Simulation summary

Crystal & Space group & Case & Functional & Remark & Result & observed \\
\hline
strontium calcium oxide SrCaO2 & R-3m & +1.2% [0001] uniaxial strain & rigid-ion Morse (force field) & - & cell volume per atom 15.3 Å³ per atom & - \\
Hf3S5Se & - & sheet & DFT-PBEsol & - & ionization potential (IP) 6.01 eV & - \\
Al4PAs3 & R3m & - & DFT-r2SCAN & - & calculated lowest direct bandgap 2.458 eV & - \\
Pb2HfSnO6 & P4/mmm & - & DFT-PBEsol & doubtful & orientationally averaged effective hole mass (harmonic average) 1.704 m0 & - \\
zirconium titanium niobium nitride ZrTi3NbN5 & I4mm & +1.2% equibiaxial strain in (001) & CHGNet 0.3.0 (machine-learned potential) & - & cell volume per atom 10.6 Å³ per atom & - \\
molybdenum chromium sulfide MoCrS4 & P-6m2 & -1.2% equibiaxial strain in (0001) & PBE+D3(BJ) & - & perpendicular strain ε_⊥ along the (0001) normal 0.454 % & - \\
iron oxide Fe2O3 & R-3c & - & DFT-PBE & - & cell volume per atom 8.8 Å³ per atom & volume = 10.04 Å³/atom (diffraction) \\
Ga5P2As3 & R3m & -1.5% equibiaxial strain in (0001) & PET-OMAD-S (machine-learned potential) & - & cell volume per atom 21.1 Å³ per atom & - \\
Si2SeCTe5 & P3m1 & - & rev-vdW-DF2 & doubtful: the result may have an error that comes from the set-up or the analysis & mean distance between the Si site and its first-shell neighbors 2.808 Å & - \\
platinum thallium bismuth bromide Pt4Tl2Bi3Br3 & - & two-dimensional (2D) nanosheet & HSE06@PBE & - & calculated E_g 1.93 eV & - \\
Sc3BAlN5 & Cm & - & HSE03 & - & calculated lowest direct bandgap 2.100 eV & - \\
tantalum tungsten nitride TaWN2 & P-6 & - & DFT-PBEsol & - & cell volume per atom 11.0 Å³ per atom & - \\
Au-Cu-In compound AuCu3In2 & P-6m2 & - & revPBE & - & average DOS within approximately ±0.2 eV of the Fermi level 0.211 states/eV per atom & - \\
CoTaO4 & I41md & - & DFT-r2SCAN & - & magnetization M 0.00 Bohr magnetons per atom & - \\
AlB2Sb3 & P-6m2 & - & DFT-HSE06 & - & calculated E_g 0.00 eV & - \\
Cd2VAsO7 & C2/m & applied [100]–[010] shear of +3.6% & DFT (LDA) & - & electron band mass 1.95 m0 & - \\
PtIn2 & I4/mcm & on the lattice of PtTl2 & PET-OMat-S (machine-learned potential) & - & elastic stiffness coefficient c44 4.02 GPa; Poisson's ratio (Voigt–Reuss–Hill average) 0.366; polycrystalline longitudinal sound velocity 2.479 km/s; transverse elastic wave velocity in the polycrystal 1.139 km/s; Θ_D (elastic) 133.3 K & - \\
titanium nickel germanide TiNiGe & Pnma & under 6 GPa pressure & DFT (LDA) & - & cell volume per atom 12.8 Å³ per atom & - \\
HfSnW2N4O4 & Cm & - & PBE0@PBE & - & calculated lowest direct bandgap 3.739 eV & - \\
BiSbSeTe2 & P21/m & +0.8% equibiaxial strain in (010) & PBE+D3(BJ) & - & cell volume per atom 31.3 Å³ per atom & - \\
Hg2SSe & R-3m & - & DFT-PBE & - & minimum optical phonon frequency ω_min at the Γ point (imaginary modes negative) -109.7 cm⁻¹ & - \\
Pd & - & - & DFT (LDA) & - & bulk modulus B 229 GPa & bulk modulus = 195 GPa \\
La-Pt compound LaPt5 & P6/mmm & - & DFT-r2SCAN & doubtful: it includes the strain energy of another functional's geometry & formation energy from the elements -0.84 eV/atom & - \\
beta-Ge3N4 & P63/m & +1.2% biaxial strain in the (0001) plane & DFT-r2SCAN & - & electron band mass 0.23 m0 & - \\
VMo2GeSi5 & I4mm & - & PW91 & - & formation energy from the elements -0.36 eV/atom & - \\
Ti-Ta-Co-Ni compound Ti2Ta2Co5Ni & P4mm & +1% [001] uniaxial strain & PET-OMat-S (machine-learned potential) & - & cell volume per atom 13.3 Å³ per atom & - \\
Mo-Ta-W compound MoTaW2 & Cmm2 & keeping the TiTaW2 lattice & DFT-PBEsol & - & calculated E_g 0.00 eV & - \\
Cd2SSe & P3m1 & - & DFT-PBE & - & bulk modulus B 48 GPa & - \\
InAlPBi & Pmm2 & - & DFT-r2SCAN & - & bulk modulus B 56 GPa & - \\
SrH4O3 & Pmc21 & -0.8% biaxial strain in the (100) plane & PBE+D3(BJ) & - & energy relative to the unstrained structure 0.533 meV atom⁻¹; mean in-plane stress (negative in compression) -0.654 GPa & - \\
PbSi3O8 & C2 & - & DFT-PBEsol & - & formation energy from the elements -2.29 eV/atom & - \\
Bh CoPt & - & under 4 GPa pressure & DFT-PBEsol & - & magnetization M 1.10 Bohr magnetons per atom & CoPt (tetragonal, P4/mmm) at ambient pressure: saturation moment per atom = 1.18 μB (low temperature) \\